First-principles data

rhombohedral MgCd$_4$SeTe$_4$ [R3m] | DFT-r2SCAN (remark: without LO-TO splitting) | top zone-centre optical mode: 268 cm^-1
AsSeCl [P21/m] | HSE06+D3(BJ) | average volume per atom: 23.6 Å3/atom
Na2TlPSe4 [I-42m], at 4 GPa | DFT (LDA) | calculated electronic band gap: 1.60 eV
1T-NbTe$_2$ | optB86b-vdW | average volume per atom: 26.5 Å3/atom [experiment: NbTe2 (C2/m): volume = 26.20 Å³/atom (diffraction)]
tetragonal TaCo$_2$B$_2$ [I4/mmm], (110)-plane biaxial strain: -1.5% | DFT-r2SCAN | min. optical phonon freq. at Γ (imag. as negative): 160.9 cm^-1
tetragonal Zr$_4$MgSn [I422], fixed Zr$_4$AlSn cell | DFT-r2SCAN | ρ$_{ab}$ (phonon-limited, 300 K): 92.66 uOhm cm | c-axis electron-phonon resistivity at 300 K: 54.34 uOhm cm | EPC constant λ: 0.411 | electron MFP at 300 K: 2.865 nm
Ir2CoAl3 [P4/mmm] | MS0 | average volume per atom: 12.7 Å3/atom
tetragonal BeMg$_3$Se$_4$ [I-42m] | PBEsol+D3(BJ) | hole effective mass (harmonic mean over directions): 0.465 m₀
tetragonal Zr$_5$VAu$_2$ [P-4m2] | PET-OMat-S (machine-learned potential) (remark: not the ground state) | formation energy per atom: -0.27 eV per atom
trigonal Ba$_2$NiPdO$_6$ [P3m1] | PBEsol+U | hole effective mass (harmonic mean over directions): 2.071 m₀ | G$_H$: 21.92 GPa | Young's modulus (Voigt–Reuss–Hill average): 59.64 GPa | maximum zone-centre phonon frequency ω$_{max}$ of the modelled cell: 617.0 cm^-1 | mixing energy relative to BaNiO$_3$ and BaPdO$_3$ in the P63mc structure: 5.726 meV per atom | Poisson's ratio (Hill): 0.361
monoclinic Se [C2/m], external pressure of 4 GPa | vdW-DF | min. optical phonon freq. at Γ (imag. as negative): 42.07 cm^-1
CsK2RhCl6 [R-3, No. 148], P = 6 GPa | GLLB-SC | calculated electronic band gap: 3.48 eV
orthorhombic BeZnSe$_2$ [Pmc2$_1$] | DD-r2SCANH | calculated electronic band gap: 3.97 eV
monoclinic MgZnCd$_5$Te$_7$ [Cm], external pressure of 2 GPa | PET-OMAD-S (machine-learned potential) | average volume per atom: 31.7 Å3/atom
tetragonal Ba$_2$TaO$_4$ [I4/mmm] | OFR2 | average volume per atom: 15.7 Å3/atom
rhombohedral CsNaPtH$_2$ [R3m] | DFT-PBEsol (remark: doubtful: two programs disagree under PBEsol) | hole effective mass (harmonic mean over directions): 7.265 m₀